| compound | symmetry | system | measured | theory | remark | result |
|---|---|---|---|---|---|---|
| Bi2CuLiSe4 | No. 10 | - | - | PET-OMat-S (machine-learned potential) | - | wavenumber of the lowest-lying optical phonon at the Brillouin zone centre (negative if imaginary) -29.89 cm^-1 |
| Pu2Pt2Sn | P4/mbm | - | - | PET-OMat-S (machine-learned potential) | - | formation energy -0.87 eV atom⁻¹ |
| Co6PdPtTi8 | No. 10 | - | - | r2SCAN | - | total magnetic moment per atom 0.42 Bohr magnetons per atom |
| AuGeRhS4 | No. 74 | (100)-plane biaxial strain: -2.25% | - | r2SCAN | - | mean in-plane stress σ_∥ (positive = tensile) -4.265 GPa |
| Cu3Nb4 | No. 191 | - | - | HSE06 | - | formation energy 0.08 eV atom⁻¹ |
| Al2Ga3N3P2 | No. 8 | - | - | PET-OMat-S (machine-learned potential) | - | V/N 14.5 Å³ per atom |
| FeNi | R-3m | - | - | SevenNet-l3i5 (machine-learned potential) | - | formation energy -0.04 eV atom⁻¹ |
| ZnY2GeN4 | I-42m | - | - | N12 | - | wavenumber of the lowest-lying optical phonon at the Brillouin zone centre (negative if imaginary) 139.3 cm^-1 |
| MoNi3 | No. 223 | - | MoNi3 (Pmmn): volume = 11.90 Å³/atom (diffraction) | PET-OMat-S (machine-learned potential) | - | V/N 12.1 Å³ per atom |
| Al6CuIr2Pt3 | No. 65 | using the Pt3Ni2CuAl6 cell parameters | - | AM05 | - | DOS within ~0.4 eV of E_F 0.307 states/eV per atom |
| C4TaV2W | No. 12 | - | - | PBEsol | - | V/N 9.7 Å³ per atom |
| Al3As4In3P2 | No. 156 | (0001)-plane biaxial strain: -1.5% | - | PBEsol+D3(BJ) | - | harmonic mean of the directional hole effective masses 0.174 m_0 |
| GeSb2Zr6 | No. 174 | - | - | r2SCAN | - | DOS within ~0.4 eV of E_F 0.561 states/eV per atom; E_rel (reference: P-62m ordering, 50% unlike pairs) 77.31 meV atom⁻¹ |
| Co7Cr3 | No. 12 | using the Cr3Ir7 cell parameters | - | PBEsol | doubtful | total magnetic moment per atom 0.55 Bohr magnetons per atom |
| LaO12Sc2Y5 | No. 1 | under 3 GPa pressure | - | HLE16 | doubtful | theoretical bandgap 2.88 eV |
| Cd3Mg3SSe5 | No. 156 | - | - | PET-OMat-S (machine-learned potential) | - | single-crystal elastic constant C44 14.98 GPa; VRH Poisson's ratio 0.342; v_L (polycrystal) 4.004 km s⁻¹; polycrystalline transverse sound velocity 1.964 km s⁻¹; Debye temperature derived from elastic moduli 216.9 K |
| ordered SnTaS2.5Se1.5 | No. 156 | under 3 GPa pressure | - | SG4 | - | DOS within ~0.4 eV of E_F 0.311 states/eV per atom |
| C16H11BrO | No. 14 | under 3 GPa pressure | C16H11BrO (P21/c) at ambient pressure: volume = 10.64 Å³/atom (153 K, diffraction) | rVV10 | doubtful: the cell isn't fully relaxed | V/N 9.0 Å³ per atom |
| Cu2SiSe3 | Cc | - | - | HSE06 | - | theoretical min. direct gap 1.435 eV |
| BaFeO6Rh | No. 149 | under 1.5 GPa pressure | - | PBEsol | doubtful | unit-cell parameter a 5.061 Å; cell length c 5.484 Å; crystallographic density D_x 5.352 g/cm3; average distance from each atom to its closest neighbor 1.925 Å; d_min(O–first shell) 1.827 Å; first-shell O bond distance (max.) 1.924 Å |
| chalcopyrite P2SiZn | - | (110)-plane biaxial strain: -2.4%, cell clamped out of plane | - | HSE06 | - | average distance from each atom to its closest neighbor 2.245 Å; d_min(Zn–first shell) 2.330 Å; first-shell Zn bond distance (max.) 2.346 Å |
| Pd3Si4Y2Zn | No. 115 | (001)-plane biaxial strain: -2% | - | PET-OMAD-S (machine-learned potential) | - | strain energy per atom 2.952 meV atom⁻¹; mean in-plane stress σ_∥ (positive = tensile) -1.579 GPa |
| ordered Mg0.25Hg0.5Zn0.25Te | No. 160 | - | - | SCAN0 | - | theoretical bandgap 1.59 eV |
| PbS | No. 63 | - | PbS (rocksalt, Fm-3m): smallest direct gap = 0.41 eV (300 K, direct) | DD-RSH-CAM | - | theoretical min. direct gap 1.468 eV |
| Cd3Y4Fe2 | P2/m | - | - | PBEsol | - | V/N 22.1 Å³ per atom |
| ordered Cd0.75Mg0.25S0.5Te0.5 | No. 25 | (100)-plane biaxial strain: +1.6% | - | BLYP+D3 | - | electron band mass 0.11 m_0 |
| Mg4PbS3Se2 | No. 44 | using the PbCd4S3Se2 cell parameters | - | HSE06 | - | theoretical bandgap 2.36 eV |
| CsO4PRb2 | No. 121 | - | - | r2SCAN | - | electron band mass 0.46 m_0 |
| ordered Ta0.5Nb0.5VO3 | No. 146 | non-spin-polarized | - | PBEsol | - | DOS within ~0.2 eV of E_F 0.964 states/eV per atom; energy relative to the solution obtained from ferromagnetic initial spins 184.3 meV per V atom |
| SbAl3N2P2 | P3m1 | - | - | HSE06 | - | theoretical bandgap 0.00 eV |
| Sb2U | No. 129 | - | band gap = 0 eV (a metal, no gap) | HSE12 | not the ground state | theoretical bandgap 0.00 eV |
| FeB-type BMn | No. 62 | +1.5% strain along the [010] axis, no transverse cell relaxation | unstrained BMn (orthorhombic FeB-type, Pnma): saturation moment per atom = 0.915 μB (ceramic, 5 K, SQUID magnetic hysteresis) | PBEsol | - | total magnetic moment per atom 0.89 Bohr magnetons per atom |